Compound; Symmetry; Case; Theory; Remark; Result; experiment
rhombohedral CsLaS2; #166; -; LDA; -; calculated E_g (direct) 2.483 eV; -
trigonal MgCdZn4S6; #156; -; RS-DDH; -; calculated E_g (direct) 3.103 eV; -
monoclinic caesium bismuth telluride (CsBi4Te6); #12; -; HSEsol; -; "calculated E_g (direct) 0.776 eV; hole effective mass (harmonic mean over directions) 0.181 mₑ"; band gap 0.1 eV (powder, 295 K, infrared diffuse reflectance)
tetragonal ZrTiNi2Si2; #115; constrained to the ZrTiPt2Si2 lattice; DD-RSH-CAM; -; calculated E_g (direct) 0.384 eV; -
monoclinic Y6ScAlN8; #10; -; r²SCAN; -; calculated E_g (direct) 0.629 eV; -
monoclinic CH8AsN3O4; #14; P = 2 GPa; HSE06+D3; -; calculated E_g (direct) 5.777 eV; -
C7H6N4Se; P-1; -; DD-r2SCANH; -; calculated E_g (direct) 3.901 eV; -
trigonal Hf3Zr2SSe9; #156; -; r2SCAN+rVV10; -; calculated E_g (direct) 1.370 eV; -
cubic Ti4Co3IrAs4; #215; -; HSE06; -; "calculated E_g (direct) 1.373 eV; median of the energy distribution of optical transitions 4.438 eV"; -
CTe2; Pbcn; at 1 GPa; GW (G0W0 from r2SCAN); -; calculated E_g (direct) 1.600 eV; -
monoclinic Sr3SnGe5P6; #8; -; HSE06; -; calculated E_g (direct) 0.574 eV; -
tetragonal Nb9AsO25; #85; -; OFR2; -; calculated E_g (direct) 2.475 eV; -
orthorhombic Hg3Be2Se4Te; #44; -; HISS+SOC; -; calculated E_g (direct) 0.884 eV; -
Zr2PtS2Se4; P3m1; -; LDA; doubtful: the gap is so narrow that the bands may be crossed or inverted; calculated E_g (direct) 0.601 eV; -
Pb2SnZnTe4; Pm; -; GLLB-SC; -; calculated E_g (direct) 1.752 eV; -
orthorhombic K2HfHF5; #38; P = 8 GPa; HSE06; -; "calculated E_g (direct) 7.116 eV; median of the energy distribution of optical transitions 14.95 eV"; -
tetragonal MgZn4S3Se2; #119; constrained to the CdZn4S3Se2 lattice; DD-r2SCANH; -; calculated E_g (direct) 3.575 eV; -
tetragonal K2SeCl2Br4; #87; -; r2SCAN+D4; -; calculated E_g (direct) 2.432 eV; -
monoclinic CoTeCl; #12; -; HSE06; -; calculated E_g (direct) 1.944 eV; -
trigonal SnSeO; #144; (0001) plane strained biaxially by +0.5%; HSE06; -; calculated E_g (direct) 2.347 eV; -
orthorhombic Mg2ZnAs2; #72; -; HSE12s; -; calculated E_g (direct) 0.315 eV; -
tetragonal NaAgTlPO4; #82; -; HSE06; -; "calculated E_g (direct) 4.156 eV; hole effective mass (harmonic mean over directions) 1.796 mₑ"; -
orthorhombic lanthanum orthotantalate; -; -; HSE06; -; calculated E_g (direct) 5.096 eV; -
rhombohedral InGa3Al4As8; #160; constrained to the InGa3Al4P8 lattice; HSE06; -; calculated E_g (direct) 1.953 eV; -